DFT results

HSE12s run on V4N in Cmmm finished: theoretical band gap = 0.00 eV
PBEsol run on ZrTi2N3 in R32 finished: theoretical band gap = 0.00 eV
BEEF-vdW run on Hf3CO2 in I4/mmm finished: theoretical band gap = 0.00 eV
GW (G0W0@r²SCAN) run on TiAuAl in F-43m, lattice fixed to that of HfAuAl finished: theoretical band gap = 0.78 eV
HISS run on CdGaAsS in R3m finished: theoretical band gap = 1.88 eV
DSH run on Sr3CdIn6O12Te in R3m finished: theoretical band gap = 3.18 eV
HSE06 run on Cu in Fm-3m, +1.5% biaxial strain in the (110) plane, other dimensions held finished: theoretical band gap = 0.00 eV [lab value: unstrained Cu (Fm-3m): band gap 0 eV (a metal, no gap)]
LDA run on Al5N2P3 in R3m finished: theoretical band gap = 0.00 eV
HSE06 run on InAl2N3 in P-3m1 finished: theoretical band gap = 3.83 eV
vdW-DF3-opt1 run on AuPt in Pmmn finished: theoretical band gap = 0.00 eV [lab value: Au0.5Pt0.5 (alloy): band gap 0 eV (metallic, no gap)]
PBEsol run on ZnTe in F-43m, +1.2% uniaxial strain along [001] finished: theoretical band gap = 1.22 eV [lab value: unstrained ZnTe (cubic, F-43m): band gap 2.26 eV (300 K)]
PBEsol+SOC run on Ca2FeO3 in P-3m1 finished: theoretical band gap = 0.00 eV
HSE06 run on EuSrSb2As2 in Pm finished: theoretical band gap = 0.00 eV
RS-DDH+SOC run on Ag2InGaTe4 in I-4 finished: theoretical band gap = 0.68 eV [lab value: AgGa0.5In0.5Te2 (alloy, I-42d): band gap 1.16 eV (film, 295 K, optical absorption edge)]
HSE06 run on pyrite-type SiO2 in Pa-3, at 1.5 GPa finished: theoretical band gap = 6.72 eV [lab value: SiO2 (amorphous) at ambient pressure: band gap 8.8 eV (photoconductivity threshold taken as the gap)]
HSE06 run on Rb2ThAu2Te4 in C2/m finished: theoretical band gap = 1.31 eV
DD-r²SCANH run on AlS in Pnnm finished: theoretical band gap = 3.02 eV
HSE06 run on NiSi2 in Fm-3m, (001) in-plane biaxial strain of +1% finished: theoretical band gap = 0.00 eV
HSE06 run on ZnPbF6 in R-3 finished: theoretical band gap = 4.09 eV
PBEsol run on Ta2Si in I4/mcm, (001) in-plane biaxial strain of +3% finished: theoretical band gap = 0.00 eV [lab value: unstrained Ta2Si (I4/mcm): band gap 0 eV (metallic, no gap)]
r2SCAN run on NbWSbP in Imm2 finished: theoretical band gap = 0.00 eV
HISS+SOC run on Cu3Ni in P63/mmc finished: theoretical band gap = 0.00 eV [lab value: Cu0.75Ni0.25 (alloy, Fm-3m): band gap 0 eV (metallic, no gap)]
PBEsol run on In7P6As in R3m finished: theoretical band gap = 0.28 eV
PBEsol+DMFT run on Dy2Ni2Te in P-6m2 (remark: 4f levels left out) finished: theoretical band gap = 0.00 eV